Cs1 Ga3 Se5 (space group P21/c) | HSE06 | calculated min. direct gap: 3.03 eV
magnesium orthostannate (space group P4122) | r2SCAN | calculated min. direct gap: 3.87 eV
Be1 Ga2 O4 (space group Pnma) | HSE06 | calculated min. direct gap: 4.75 eV | calculated band-gap energy (incl. SOC): 4.75 eV
F4 N1 Nd1 O1 (space group P21/m) | HSE06 (remark: 4f levels left out) | calculated min. direct gap: 4.94 eV
La3 Nb3 O14 Sr2 (space group C2) | HSE06 | calculated min. direct gap: 4.82 eV | D_calc: 5.70 g/cm^3 | energy above the lowest-energy combination of other phases: 18 meV per atom
Be2 H6 Mg1 (space group P-31m) | HSE06 | calculated min. direct gap: 4.42 eV | D_calc: 1.32 g/cm^3 | energy above the lowest-energy combination of other phases: 76 meV per atom
HgTe6 (space group C2) | HSE06 | calculated min. direct gap: 1.09 eV
sodium metaborate (space group I-42d) | HSE06 | calculated min. direct gap: 8.38 eV | D_calc: 3.24 g/cm^3; vs experiment: NaBO2 (hexagonal, R-3c): density 2.464 g/cm³
CsPr2LuRe2O12 (space group R-3) | r2SCAN0 (remark: 4f levels left out) | calculated min. direct gap: 5.31 eV
wurtzite gallium(III) arsenide (space group P63mc) | HSE06 | calculated min. direct gap: 1.35 eV; vs experiment: GaAs (sphalerite, F-43m): band gap 1.42 eV (298 K)
triberyllium dinitride (space group P63/mmc) | HSE06 | calculated min. direct gap: 6.17 eV; vs experiment: Be3N2 (Ia-3): band gap 3.8 eV (film, ellipsometry)
KB3S5 (space group P1) | HSE06 | calculated min. direct gap: 3.58 eV
wurtz-kesterite Ag2ZnSiS4 | HSE06 | calculated min. direct gap: 3.11 eV; vs experiment: optical gap 3.28 eV (at an unstated temperature, by diffuse reflectance spectroscopy)
Cs4 Se7 Si4 Te3 (space group Cc) | HSE06 | calculated min. direct gap: 2.94 eV
Ge1 O8 Sn3 (space group Immm) | HSE06 | calculated min. direct gap: 2.84 eV
C6 Ge1 Hf1 (space group P63mc) | r2SCAN | calculated min. direct gap: 0.64 eV
As3 Ba1 Bi1 Mg4 Sr1 (space group C2/m) | HSE06 | calculated min. direct gap: 1.30 eV
Cd1 Mg1 Te4 (space group R-3) | HSE06 | calculated min. direct gap: 1.52 eV
Ag3 As6 Ge2 Sn3 (space group I-43m) | HSEsol | calculated min. direct gap: 1.27 eV | calculated band-gap energy (incl. SOC): 1.24 eV | D_calc: 6.39 g/cm^3 | energy above the lowest-energy combination of other phases: 33 meV per atom
KCdGaAs2 (space group Pnma) | HSE06+D3 | calculated min. direct gap: 0.47 eV | D_calc: 5.10 g/cm^3 | energy above the lowest-energy combination of other phases: 46 meV per atom
Mo1 P6 Si2 W1 (space group P-3m1) | HSE06 | calculated min. direct gap: 0.88 eV
Ge1 S6 Sn2 (space group P-31m) | HSE06+D3 | calculated min. direct gap: 2.34 eV | D_calc: 4.44 g/cm^3 | energy above the lowest-energy combination of other phases: 47 meV per atom
Ba6HfTe4S6 (space group P-3) | HSE06 | calculated min. direct gap: 1.05 eV
Cd1 Cu2 Si1 Te4 (space group I-4) | HSE06 | calculated min. direct gap: 1.27 eV
Al1 N1 O2 Zr1 (space group P63/mmc) | HSE06 | calculated min. direct gap: 3.57 eV | calculated band-gap energy (incl. SOC): 3.55 eV | D_calc: 5.08 g/cm^3 | energy above the lowest-energy combination of other phases: 199 meV per atom
triclinic niobium trisulphide | HSE06 | calculated min. direct gap: 1.40 eV; vs experiment: NbS3 (type II, P21/m): band gap 0.38 eV (Peierls (CDW) gap 2Δ, below the Peierls transition, resistivity)
Ga1 Ge2 P1 (space group I-42d) | HSE06 | calculated min. direct gap: 1.20 eV
Ga1 Li5 Ni4 O12 Ti2 (space group C2) | HSE06 | calculated min. direct gap: 4.24 eV
WOsGe (space group F-43m) | HSE06 | calculated min. direct gap: 1.42 eV | D_calc: 14.52 g/cm^3 | energy above the lowest-energy combination of other phases: 85 meV per atom
hexagonal nickel monosulfide | HSE06 | calculated min. direct gap: 2.55 eV
Cd1 Ir1 O6 Sn1 (space group P312) | HSE06 | calculated min. direct gap: 1.69 eV
Cr2 Ge2 Ni2 O9 (space group P-3c1) | r2SCAN+U | calculated min. direct gap: 3.39 eV | calculated band-gap energy (incl. SOC): 3.12 eV